Computed values

According to r²SCAN, YBi₃O₆ (R3̄, #148) has a calculated Eg of 2.84 eV. At the r²SCAN level, CdRh₂O₄ (Fd3̄m, #227) shows a calculated Eg of 1.26 eV. At the r2SCAN+rVV10 level, Ba₃YMnS₆ (R3̄c, #167) shows a calculated Eg of 0.00 eV. According to r2SCAN+rVV10, Bi₂In₂Se₅ (P3̄m1, #164) has a calculated Eg of 0.00 eV. According to r2SCAN+U, Ba₂CoRuO₆ (C2/m, #12) has a calculated Eg of 0.87 eV. According to r2SCAN+rVV10, Ag₂GeTe₃ (Cc, #9) has a calculated Eg of 0.18 eV. Experimentally, Ag2GeTe3 (phase not stated) has a band gap of 0.25 eV (existence of the compound disputed). At the r2SCAN+U level, Ba₂YFeO₅ (P2₁/c, #14) shows a calculated Eg of 3.27 eV. At the r²SCAN level, La₂(CN₂)₃ (C2/m, #12) shows a calculated Eg of 3.05 eV. At the r2SCAN+U level, lithium cobalt(II) phosphate (C2/c, #15) shows a calculated Eg of 3.44 eV. Experimentally, LiCoPO4 (Pnma) has an optical gap of 4.6 eV (powder, main absorption edge in diffuse reflectance). According to r²SCAN, LiLa(CN2)2 (P21/m) has a calculated Eg of 3.51 eV. According to r²SCAN, CaMn3V4O12 (Im-3) has a calculated Eg of 0.00 eV. At the r²SCAN level, magnesium imide (P6/m, #175) shows a calculated Eg of 2.75 eV. At the r2SCAN+U level, Ba₃Nb₂MoO₉ (P3̄m1, #164) shows a calculated Eg of 0.00 eV. At the r²SCAN level, RbLi₂Ga₂(BO₃)₃ (P2/c, #13) shows a calculated Eg of 4.59 eV. According to r2SCAN+rVV10, Sr3P4 (Fdd2) has a calculated Eg of 1.08 eV. According to r²SCAN, CePt3 (Pm-3m) has a calculated Eg of 0.00 eV. According to r2SCAN+rVV10, ordered CdSnSb₀.₅P₁.₅ (C2, #5) has a calculated Eg of 0.46 eV. At the r²SCAN level, NaNbS₆ (Cc, #9) shows a calculated Eg of 1.87 eV. According to r2SCAN+rVV10, Sr₂OTe (P4/nmm, #129) has a calculated Eg of 2.31 eV. According to r2SCAN+rVV10, olivine-type Ca₂SnS₄ has a calculated Eg of 2.77 eV. Experiment gives Ca2SnS4 (orthorhombic) a band gap of 2.32 eV. At the r²SCAN level, sodium tetratungstate (C2/m, #12) shows a calculated Eg of 1.69 eV. When Na2W4O13 (P-1) is measured, the band gap is 3.1 eV. At the r²SCAN level, Sc₃AsS₂ (Immm, #71) shows a calculated Eg of 0.00 eV. According to r²SCAN, SrRu₃O₉ (P2₁/m, #11) has a calculated Eg of 0.00 eV. According to r2SCAN+U, LiFeAs₂O₇ (C2, #5) has a calculated Eg of 3.17 eV. According to r²SCAN, B₂AsP (P4̄m2, #115) has a calculated Eg of 1.29 eV. At the r2SCAN+rVV10 level, CdIn₂SnAs₄ (I4̄2m, #121) shows a calculated Eg of 0.00 eV. According to r²SCAN, BaCu3InS4 (Ama2) has a calculated Eg of 1.15 eV. As measured, BaCu3InS4 (Ama2) has a band gap of 2.02 eV (UV-vis diffuse reflectance). According to r2SCAN+rVV10, Ca₃Bi₂Te₆ (R3̄m, #166) has a calculated Eg of 1.15 eV. According to r²SCAN, Ag₂RhF₆ (P4₂/mnm, #136) has a calculated Eg of 0.00 eV. At the r²SCAN level, LiSmCu₂P₂ (P3̄m1, #164) (remark: 4f levels left out) shows a calculated Eg of 0.00 eV. According to r2SCAN+rVV10, orthorhombic calcium dichloride (Pnnm, #58) has a calculated Eg of 6.03 eV. Experimentally, it has a band gap of 10.5 eV (single crystal, XPS and quantum yield). At the r²SCAN level, magnesite (magnesium carbonate) (R3̄c, #167) shows a calculated Eg of 5.82 eV.